- Mg2SnGeN4 (Pmn21): evGW0 calculated band gap 3.3 eV
- weberite-type La$_3$TaO$_7$: HSE06 calculated band gap 5.0 eV; vs experiment: band gap = 4.6 eV (orthorhombic weberite)
- Pb$_2$SeBr$_2$ (P$\bar{3}$m1, no. 164): HSE06 calculated band gap 2.0 eV
- Cs4BaI6 (R-3c): HSE06 calculated band gap 4.9 eV
- Ag$_2$GeTe$_3$ (Imm2, no. 44): HSE06 calculated band gap 0.0 eV; vs experiment: Ag2GeTe3 (phase not stated): band gap = 0.25 eV (electrical)
- Ba3SnO4 (Pmn21): r2SCAN calculated band gap 2.3 eV
- wurtzite-derived Zn$_3$WN$_4$: HSE06 calculated band gap 3.8 eV; vs experiment: band gap = 4.0 eV (powder, diffuse reflectance)
- CoMoC$_2$O$_4$N$_2$H$_8$ (P2$_1$/c, no. 14): HSE06 calculated band gap 3.8 eV
- BaSm5Al3Si9ON20 (P1): r2SCAN (remark: 4f levels left out) calculated band gap 3.3 eV
- MgZn$_3$O$_4$ (Pmn2$_1$, no. 31): an optimally tuned hybrid with spin-orbit coupling calculated band gap 4.2 eV; vs experiment: MgZn3O4 (alloy, P63mc): band gap = 3.83 eV (film, optical absorption)
- YIn$_{31}$Se$_{32}$S$_{16}$ (Cm, no. 8): HSEsol calculated band gap 2.3 eV
- TlPm$_4$Te$_3$ (Cmmm, no. 65): r2SCAN+rVV10 (remark: 4f levels left out) calculated band gap 0.0 eV
- NaCl-type BaPo: HSE06 calculated band gap 2.1 eV
- PbIn$_2$S$_4$ (Pnma, no. 62): HSE06 with spin-orbit coupling calculated band gap 2.0 eV
- Zr$_8$TaSi$_7$O$_{32}$ (I$\bar{4}$, no. 82): PBE0 calculated band gap 2.0 eV
- BaPb$_3$O$_4$ (P$\bar{6}$2c, no. 190): HSE06 calculated band gap 2.9 eV
- Ti$_2$VIn (P4/mmm, no. 123): PBEsol calculated band gap 0.0 eV
- γ-InSe (R3m): HSE06 calculated band gap 1.1 eV; vs experiment: band gap = 1.25 eV (γ, single crystal, 298 K, PL peak energy, exfoliated multilayer flake about 20 nm thick, photoluminescence)
- BaFe$_4$O$_7$ (P6$_3$/m, no. 176): r2SCAN calculated band gap 1.4 eV
- Sr$_{23}$MgHf$_4$O$_{32}$ (Amm2, no. 38): r2SCAN0 calculated band gap 6.1 eV
- Hf$_6$IrMo$_{11}$O$_{48}$ (Cm, no. 8): HSE06 calculated band gap 2.0 eV
- olivine-type Li$_2$ZnI$_4$: r2SCAN+rVV10 calculated band gap 3.7 eV
- Ba7HfTa8O16N8 (Pmm2): r2SCAN calculated band gap 0.0 eV
- CsHf$_2$(AsO$_4$)$_3$ (R$\bar{3}$c, no. 167): r2SCAN calculated band gap 5.3 eV
- Y4MgCdGe4 (P4/mbm): r2SCAN calculated band gap 0.0 eV
- LiBeBO$_3$ (P$\bar{1}$, no. 2): evGW0 calculated band gap 10.3 eV
- Hf$_{15}$ReO$_{32}$ (Cm, no. 8): r2SCAN calculated band gap 1.5 eV
- Ca$_8$CoMn$_8$Si$_7$O$_{32}$ (Cm, no. 8): HSE06 calculated band gap 2.2 eV
- CsSH (I4/m, no. 87): HSE06 calculated band gap 4.6 eV
- Nd$_2$InTe (Cmcm, no. 63): HSE06 (remark: 4f levels left out) calculated band gap 0.0 eV
- Ga$_2$SnTe (I$\bar{4}$2d, no. 122): r2SCAN calculated band gap 0.2 eV
- ZrTi$_5$N$_6$ (C2/m, no. 12): r2SCAN calculated band gap 0.0 eV